First-principles data

r2SCAN+SOC gives the neutral point defect V(Sr) (9-fold site) in Bi₅PtSr₈ in I4̄ (relative to the pure elements, supercell of 28 atoms) (remark: doubtful: it includes the strain energy of another functional's geometry) a defect formation energy of 3.03 eV.
TM predicts that Al₂Te₅ in Cmc2₁ has a calculated band gap of 1.20 eV.
r2SCAN+D3(BJ) gives the point defect Te(P) in H₁₀MgO₁₀P₂ in P1̄ (substitution level 1/4) a substitution energy of 5.63 eV.
HISS predicts that CdGeO₆Te (112̄0) in P312 (d_slab = 10.1 Å) (remark: doubtful: it includes the strain energy of another functional's geometry) has a surface energy of 1.53 J/m2.
DFT (PBEsol) predicts that ordered ScSe₀.₈S₀.₂ in Immm has an energy of formation of -1.74 eV/atom.
In the lab, undoped ZnS0.5Te0.5 (alloy) shows a band gap of 2.36 eV. BEEF-vdW gives the neutral point defect Hᵢ in ordered ZnS₀.₅Te₀.₅ in Cm (36-atom simulation cell) a calculated widest gap near the Fermi level of 0.768 eV and a calculated gap between filled and empty levels of 0.000 eV.
HSE06+D3(BJ) predicts that the point defect P(S) (site 2 of 4) in NbS₈V₂W in Imm2 (substitution level 1/16) has a density of states within about 0.4 eV of the Fermi level of 0.134 states/eV per atom, a spin polarisation near the Fermi level of 18.81 %, a net spin moment of the cell of 2.974 μB and a largest spin moment on one atom of 1.136 μB.
DFT (PBEsol) predicts that the (010) surface of Co2V2O7 in C2/m (8.5 Å film) has a surface energy of 0.49 J/m2.
PBEsol+D3(BJ) predicts that F₂HLi (101̄0) in R3̄m (d_slab = 4.3 Å) has an ionization energy of 6.94 eV.
hybrid DFT (HSE06) predicts that a sheet of AuCoF6 in P-1 (1 layer) has an electron affinity of 6.87 eV.
hybrid DFT (HSE06) predicts that the neutral point defect Sc(Ga) in GaRu₂Sc₄Sn in R3̄m (relative to the pure elements, supercell of 32 atoms) (remark: doubtful: it includes the strain energy of another functional's geometry) has a defect formation energy of 1.86 eV.
DFT (r2SCAN) gives CoGeMgRu (110) in F4̄3m (d_slab = 10.4 Å) a density of states within about 0.2 eV of the Fermi level of 0.714 states/eV per atom.
In experiments on SiO2 (P3221), the volume is 12.56 Å³/atom (298 K, diffraction). hybrid DFT (HSE06) gives β-cristobalite SiO2 in I-42d a volume of 15.5 Å³/atom.
DFT (PBEsol) gives the neutral point defect V(In) (next to 10 Hf and 2 In) in Hf₅In₃ in Cmmm (supercell of 32 atoms, under hafnium-rich conditions) a defect formation energy of 2.52 eV.
DFT-LDA gives the point defect Pb(Al) (site 1 of 3) in AgAl₅ in P3̄m1 (substitution level 1/20) a density of states within about 0.4 eV of the Fermi level of 0.384 states/eV per atom.
PET-OMAD-S (machine-learned potential) gives B₃Ir (112̄0) in P6̄m2 (d_slab = 5.8 Å) a surface energy of 2.23 J/m2.
hybrid DFT (HSE06) predicts that the (010) surface of VMo2 in Cmcm (13.0 Å film) has a density of states within about 0.2 eV of the Fermi level of 0.545 states/eV per atom.
DFT (r2SCAN) predicts that V substituting for Ta (next to 12 Co) in Ta3RhCo8 in P2/m (1 in 6) has a substitution energy of 0.51 eV.
PBEsol+D3 gives Al₂AsBP₂ in I4̄m2 a mean electron mass of 0.32 m_e.
DFT (r2SCAN) predicts that the point defect S(P) (site 4 of 6) in β-osmium tetraphosphide (substitution level 1/36) has a net spin moment of the cell of 1 μB and a largest spin moment on one atom of 0.281 μB.
hybrid DFT (HSE06) gives the point defect Pd(Pt) in In₂Pt₃ in P6₃/mmc (substitution level 1/24) (remark: doubtful: it includes the strain energy of another functional's geometry) a substitution energy of -0.07 eV.
rVV10 predicts that a sheet of PbZnSeTe in P3m1 (2 layers) (remark: doubtful) has an ionization energy of 5.45 eV.
Measurements on undoped Bi4GeTe7 (P-3m1) find a band gap of 0.22 eV (0 K). hybrid DFT (HSE06) predicts that the point defect Sb(Bi) (site 2 of 2) in Bi₄GeTe₇ in P3̄m1 (substitution level 1/12) has a calculated widest gap near the Fermi level of 0.866 eV and a calculated gap between filled and empty levels of 0.866 eV.
DFT (r2SCAN) gives the point defect Ir(Pt) (site 2 of 2) in FeGa₂MnPt₂Ti₂ in P4̄m2 (substitution level 1/8) a substitution energy of -0.19 eV.